DFT results

DFT-PBEsol run on KLaSn2O6 (C2/m, monoclinic) finished: V/N = 18.6 Å³/atom
MS0 run on In4AlN2Sb3 (R3m, rhombohedral) finished: V/N = 25.2 Å³/atom
HSE12s run on Hf2MnAu (P4/mmm, tetragonal) finished: V/N = 17.8 Å³/atom
vdW-DF2 run on Al3NP2 (Imm2, orthorhombic), P = 10 GPa finished: V/N = 16.0 Å³/atom
DFT-r2SCAN run on B4PAsSb2 (R3m, rhombohedral), uniaxially strained by +1% along [11-20] finished: V/N = 15.5 Å³/atom
MACE-MPA-0 (machine-learned potential) run on InGaBP3 (P3m1, trigonal), biaxially strained by -0.5% in the (0001) plane finished: V/N = 19.3 Å³/atom
PET-MAD-S 1.6 (machine-learned potential) run on Nb2InB2 (Cmmm, orthorhombic) finished: V/N = 13.7 Å³/atom
HISS run on W10CuAg (Immm, orthorhombic) finished: V/N = 15.7 Å³/atom
TPSS run on ordered PbSe1.5S0.5 (Fmm2, orthorhombic) finished: V/N = 26.2 Å³/atom
DFT-r2SCAN run on AcKSe2 (R-3m, rhombohedral), biaxially strained by -2% in the (0001) plane finished: V/N = 33.9 Å³/atom
DFT-HSE06 run on Cu2CdGeTe4 (I-42m) finished: V/N = 28.9 Å³/atom
DFT (LDA) run on TiPdGe (F-43m), -0.75% biaxial strain in the (110) plane finished: V/N = 16.4 Å³/atom [lab value: unstrained TiPdGe (P-62m): volume = 15.52 Å³/atom (293 K, diffraction)]
DFT-PBEsol run on RaCaSe2 (R-3m, rhombohedral) finished: V/N = 31.4 Å³/atom
DFT-PBEsol run on ScAlN2 (P3m1), +2% biaxial strain in the (11-20) plane finished: V/N = 12.5 Å³/atom
DFT-HSE06 run on HgZnSe2 (I-42d) finished: V/N = 26.0 Å³/atom
r2SCAN+SOC run on In2Bi (P6_3/mmc, hexagonal) finished: V/N = 29.3 Å³/atom